Computed values

We ran PBEsol on Y2MnNiPb2 [P-4m2] and found that its net spin moment is 0.72 μB per atom. We ran PBEsol on NiMn [Amm2] (at 15 GPa) and found that its net spin moment is 0.00 μB per atom. When Mo2Ti2CN3 [P3m1] is calculated with r²SCAN, the net spin moment is 0.19 μB per atom. We ran PBE on spinel MgV2O4 [Fd-3m] (remark: not the ground state) and found that its net spin moment is 0.57 μB per atom. We ran PW91 on Ta2NbMoCo8 [P3m1] (+2.4% biaxial strain in the (0001) plane) and found that its net spin moment is 0.48 μB per atom. We ran HSEsol on BaVO3 [Pm-3m] (remark: doubtful) and found that its net spin moment is 0.20 μB per atom. When CrGa4 [C2/m] (+2% biaxial strain in the (001) plane) is calculated with PBE, the net spin moment is 0.00 μB per atom. We ran LDA on VPtS4 [P2/m] (on the lattice of TaPtS4) and found that its net spin moment is 0.17 μB per atom. When MnRuAs [P-62m] (-3% biaxial strain in the (0001) plane) is calculated with LDA, the net spin moment is 1.21 μB per atom. In the lab, unstrained MnRuAs (P-62m) shows a saturation moment per atom of 1.32 μB (powder, saturation magnetization). We ran PBE+D3(BJ) on AlVAs2I2 [Cm] (-4.5% uniaxial strain along [010], other dimensions held) and found that its net spin moment is 0.14 μB per atom. When Ni4S5F3 [Imm2] is calculated with PBEsol, the net spin moment is 0.25 μB per atom. When ZrFe6Ge6 [P6/mmm] (+3% shear strain between [1-100] and [11-20]) is calculated with PBE, the net spin moment is 0.86 μB per atom. We ran HSE06 on VSn2S6 [P-3m1] (at 3 GPa) and found that its net spin moment is 0.11 μB per atom. We ran r²SCAN on Mn2FeTa2O8 [C2/c] and found that its net spin moment is 0.00 μB per atom. When MnZrO3 [R3c] (-3% biaxial strain in the (0001) plane) is calculated with PBE, the net spin moment is 0.00 μB per atom. We ran r²SCAN on BiRuFe2O6 [R3] and found that its net spin moment is 0.10 μB per atom.